{"formula": "BeFeCl4", "sg": "#63", "xc": "r2SCAN+rVV10", "largest site-resolved magnetic moment [μ_B]": 3.51, "magnetization [T]": 0.00, "energy advantage of parallel spin alignment over the best alternative arrangement [meV per magnetic atom]": -6.7}
{"formula": "RbBaBi", "sg": "#62", "xc": "DFT (r2SCAN)", "formation energy from the elements [eV/atom]": -0.9}
{"formula": "cesium magnesium trichloride (CsMgCl3)", "sg": "#194", "case": "start: r²SCAN", "xc": "GW (G0W0@r2SCAN)", "calculated bandgap [eV]": 8.6, "measured": "band gap 8.5 eV"}
{"formula": "CsEr2Cl7", "sg": "#5", "xc": "vdW-DF3-opt2", "remark": "4f moments left out", "magnetization M [μB per atom]": 0.0}
{"formula": "calcium acetylide (CaC2)", "sg": "#139", "xc": "r2SCAN+rVV10", "mean atomic volume [Å^3/atom]": 16, "measured": "CaC2 (P-1): volume 16.32 Å³/atom (diffraction)"}
{"formula": "Ta4NiP", "sg": "I422", "xc": "DFT (r2SCAN)", "magnetization M [μB per atom]": 0.0}
{"formula": "Lu2BiO3F3", "sg": "#44", "xc": "hybrid DFT (HSE06)", "formation energy from the elements [eV/atom]": -3.2}
{"formula": "cobalt antimony sulfide (CoSbS)", "sg": "#160", "xc": "DFT (r2SCAN)", "mean atomic volume [Å^3/atom]": 19, "measured": "CoSbS (Pmn21): volume 17.15 Å³/atom (diffraction)"}
{"formula": "BaCoAl4Si2", "sg": "P4/mmm", "xc": "DFT (r2SCAN)", "D_calc [g/cc]": 4.09, "decomposition energy (negative if stable) [meV per atom]": 62, "cohesive energy [eV/atom]": 4.15, "electronic density of states at the Fermi level N(EF) [per eV per atom]": 0.28}
{"formula": "LiBiO2", "sg": "P-42m", "xc": "DFT (r2SCAN)", "D_calc [g/cc]": 7.09, "decomposition energy (negative if stable) [meV per atom]": 34, "cohesive energy [eV/atom]": 3.95}
{"formula": "Ruddlesden–Popper Ba3Zr2O7", "xc": "DFT (r2SCAN)", "D_calc [g/cc]": 6.08, "decomposition energy (negative if stable) [meV per atom]": -1, "cohesive energy [eV/atom]": 6.59}
{"formula": "calcium metatantalate (CaTa2O6)", "sg": "#26", "case": "compare: structure", "xc": "RPBE against the same structure", "DFT-RPBE total energy minus that of the lower structure reported for this attempt [meV per atom]": 20}